Calculated properties

| crystal | space group | system | method | calculated electronic band gap [eV] | measured |
|---|---|---|---|---|---|
| NaSrAlH6 | F-43m | - | HSE06 | 3.62 | - |
| Sr2Sc2O5 | C2/m | at 10 GPa | GW (G₀W₀@r²SCAN) | 5.14 | - |
| Ta5Fe | P4/mmm | +2.4% isotropic strain within the (100) plane | r2SCAN | 0.00 | - |
| ScTeBr | C2/m | - | DD-r²SCANH | 2.55 | - |
| Li2InAlS4 | I-4 | - | DD-PBE0 | 4.60 | - |
| In4Ga3P7 | R3m | - | PBEsol | 0.64 | - |
| Hg4ZnS4Se | R3m | - | AM05 | 0.00 | - |
| FeB | Cmcm | +4.5% shear strain between [100] and [001] | PBEsol | 0.00 | unstrained FeB (Pnma): band gap 0 eV (a metal, no gap) |
| Ca2AlBiO6 | I4/m | in the unit cell of Sr2AlBiO6 | r2SCAN | 1.38 | - |
| Mg2Pb3 | R-3m | - | PBEsol | 0.00 | - |
| ScVB4 | Immm | in the unit cell of ScTaB4 | LDA | 0.00 | - |
| WMoIrRu | Pmmm | - | HISS | 0.00 | - |
| Ag2GeS3 | Cc | - | HSE06 | 1.58 | Ag2GeS3 (Cmc21): band gap 1.98 eV (optical absorption edge) |
| anatase titanium dioxide | - | - | WC | 2.09 | band gap 3.2 eV (anatase, bulk value) |
| Pb3WO6 | C2/m | - | GW (G₀W₀@PBE) | 2.35 | - |
| lithium zinc nitride | F-43m | - | TPSS | 0.54 | band gap 1.91 eV (at an unstated temperature) |